Simulation summary

ScFe5 in P6/mmm, #191
functional: PBE
density of states within about 0.2 eV of the Fermi level: 0.910 states/eV per atom
spin polarisation near the Fermi level: 12.77 %
largest spin moment on one atom: 1.998 μB

CuGaBr4, 2D sheet
functional: HSE06
ionization potential: 6.1 eV

Mn2HfSnO6 in R3, #146
functional: PBE+U
largest spin moment on one atom: 4.498 μB

ordered Ge0.5Si2.5N4 in I-4, #82, +1.5% biaxial strain in the (100) plane
functional: PET-OMat-S (machine-learned potential)
energy relative to the unstrained cell: 5.216 meV/atom
mean in-plane stress, positive in tension: 5.420 GPa

magnesite (MgCO3) in R-3c
functional: r2SCAN
volume: 9 Å³ per atom
observed: volume 9.32 Å³/atom (diffraction)

GaP (gallium phosphide) in R-3m, #166, -0.75% biaxial strain in the (0001) plane
functional: PBEsol
energy relative to the unstrained cell: 1.508 meV/atom
mean in-plane stress, positive in tension: -1.460 GPa

KLaZr2O6 in P4/mmm, #123, at 5 GPa
functional: PBEsol
mean electron effective mass: 0.55 electron masses

MoZrSe2Te2, 2D sheet
functional: PBE
calculated band gap: 0.0 eV

Ca2PtZn in Amm2
functional: PBE
volume: 25 Å³ per atom

HgZnSeTe in R3m, #160, -2% biaxial strain in the (10-10) plane
functional: r2SCAN
remark: doubtful: the gap is so narrow that the bands may be crossed or inverted
calculated smallest direct gap: 0.066 eV

paraelectric SbSI in Pnma, +1.2% uniaxial strain along [010]
functional: LDA
energy relative to the unstrained cell: 0.636 meV/atom
uniaxial stress, positive in tension: 0.627 GPa

In4GaSb5 in Cm
functional: SevenNet-l3i5 (machine-learned potential)
volume: 35 Å³ per atom

HfRhGe in P-62m, at 2 GPa
functional: r2SCAN
density of states within about 0.2 eV of the Fermi level: 0.569 states/eV per atom

ZnCdW2O8 in P2, #3, -0.8% uniaxial strain along [100]
functional: r2SCAN
calculated band gap: 3.3 eV

Mo3VS8 in Pmm2, #25
functional: LDA
density of states within about 0.4 eV of the Fermi level: 0.245 states/eV per atom

ordered Si0.5Ge0.5 in Imm2, #44, +1.6% uniaxial strain along [100], other dimensions held
functional: PET-MAD-S 1.6 (machine-learned potential)
energy relative to the unstrained cell: 2.484 meV/atom
uniaxial stress, positive in tension: 2.285 GPa

MgNiO2 in C2/m, +1.5% biaxial strain in the (001) plane, other dimensions held
functional: r2SCAN+rVV10
largest spin moment on one atom: 1.671 μB

1T-hafnium disulfide, +3% biaxial strain in the (0001) plane
functional: PBE+D3(BJ)
remark: doubtful
mean electron effective mass: 0.74 electron masses

V2SiO2, 2D sheet
functional: RPBE
density of states within about 0.2 eV of the Fermi level: 0.634 states/eV per atom
spin polarisation near the Fermi level: 39.74 %
largest spin moment on one atom: 1.472 μB

Mg2SnSiN4 in I-42m, #121
functional: PET-OMat-S+D3(BJ) (machine-learned potential)
energy relative to the I-4 order: 20.32 meV/atom

LaZnSbSe in P4/nmm, #129
functional: r2SCAN
remark: without LO-TO splitting
highest zone-center phonon frequency: 185 cm⁻¹

ordered W0.5Mo0.5Se2 in Pmma, #51
functional: GW (G₀W₀@PBEsol)
calculated band gap: 1.1 eV
observed: W0.5Mo0.5Se2 (monolayer, P63/mmc): optical gap 1.63 eV (monolayer, 12 K, photoluminescence)

HfRe2 in P6_3/mmc, #194, +1.5% biaxial strain in the (0001) plane, other dimensions held
functional: PBEsol
remark: without LO-TO splitting
highest zone-center phonon frequency: 235 cm⁻¹

Hf4WSi5 in R-3m, #166, at 9 GPa
functional: PBEsol
volume: 17 Å³ per atom

ordered W0.75Mo0.25Se3 in P4, #75
functional: PBE+D3(BJ)
remark: doubtful: the gap is so narrow that the bands may be inverted
hole mass (harmonic mean over directions): 0.558 m_e

ZrTaTi2Si4 in Cmmm, #65, +0.5% uniaxial strain along [100]
functional: PBEsol
longest distance from Ti to its first shell of neighbours: 2.914 Å
mean transverse strain: -0.159 %

Nb3Mo3PtAl in Pmm2, -1% uniaxial strain along [100]
functional: PET-MAD-S 1.6 (machine-learned potential)
volume: 16 Å³ per atom

Li3BiS3 in R3c, at 10 GPa
functional: PBEsol
volume: 15 Å³ per atom

ScBN2 in P3m1
functional: SevenNet-l3i5 (machine-learned potential)
elastic constant C11: 182.9 GPa
elastic constant C12: 194.4 GPa
elastic constant C13: 109.2 GPa
elastic constant C33: 324.1 GPa
elastic constant C44: -56.14 GPa

Tl6AsSbO6 in Cm, #8, at 1 GPa
functional: HSE06@PBE
calculated smallest direct gap: 2.079 eV

In2Ga3N5 in R3m
functional: PBEsol
bulk modulus: 160 GPa

Sc2O2Se in I4/mmm, #139
functional: SevenNet-0 (machine-learned potential)
bulk modulus: 94 GPa